First-principles data

PBE+D3(BJ) predicts that orthorhombic BiSbSe4 in Cmcm (remark: doubtful: the gap is so narrow that the bands may be inverted) has a directionally averaged hole effective mass (harmonic mean) of 0.831 mₑ. DFT-HSE06 predicts that SiSn in Pmma has a calculated bandgap energy of 0.2 eV. MACE-MPA-0 (machine-learned potential) gives MoZr2VN4 in P4mm a C11 of 407.5 GPa, a C12 of 221.9 GPa, a C13 of 140.9 GPa, a C33 of 353.9 GPa and a C44 of -374.9 GPa. DFT-PBEsol predicts that delafossite CuInO2 in R-3m (-0.5% biaxial strain in the (10-10) plane) has a unit-cell parameter a of 3.319 Å, a unit-cell edge length c of 17.22 Å, a density of 6.412 g/cc, an average nearest-neighbor distance of 1.908 Å, a d_min(O–first shell) of 1.818 Å and a first-shell O bond distance (max.) of 1.818 Å. When unstrained CuInO2 (3-layer polytype, R-3m) is measured, a = 3.29, c = 17.39 Å (powder). PET-OMat-S (machine-learned potential) gives Co2Ni in Cm (+3% uniaxial strain along [001]) an atomic volume of 11 Å³/atom. DFT-PBE predicts that tetragonal InAlO3 in I4/mcm (on the lattice of YAlO3) (remark: without LO-TO splitting) has an ω_max(Γ) of 733 cm^-1. DFT-PBE gives monoclinic Cd2MnZnTe4 in Cm a total magnetic moment per atom of 0.6 Bohr magnetons per atom. DFT-PBE gives delafossite AgCoO2 in R-3m a density of 7.529 g/cc, an average nearest-neighbor distance of 2.111 Å, a unit-cell parameter a of 2.848 Å, a unit-cell edge length c of 18.73 Å and an average distance from the Ag site to its 6 nearest neighbors of 2.700 Å. Experiment gives it a = 2.873, c = 18.336 Å (3-layer polytype, powder). HSE06@PBE predicts that orthorhombic Y3TaO7 in C222_1 has a calculated bandgap energy of 5.5 eV. PBE+rVV10L gives Rh in Fm-3m a C44 of 196.0 GPa, a ν (Hill average) of 0.251, a longitudinal acoustic velocity (polycrystalline average) of 6.281 km s⁻¹, a polycrystalline transverse sound velocity of 3.621 km s⁻¹ and an elastic Debye temperature θD of 498.0 K. As measured, Rh (Fm-3m) has a C44 of 184 GPa (fcc, 300 K), a Poisson's ratio of 0.26 (polycrystal, 295 K), a longitudinal speed of sound of 6190 m/s (fcc, 293 K), a transverse speed of sound of 3465 m/s (polycrystal, 293 K) and a Debye temperature of 480 K (fcc). PBE+D3(BJ) predicts that trigonal Ge2S3Se in P3m1 has an atomic volume of 20 Å³/atom. DFT-PBEsol gives rhombohedral NiAg in R-3m (+0.5% uniaxial strain along [0001]) (remark: doubtful) a near-Fermi-level density of states (DOS, window half-width ≈ 0.2 eV) of 1.020 states/eV per atom.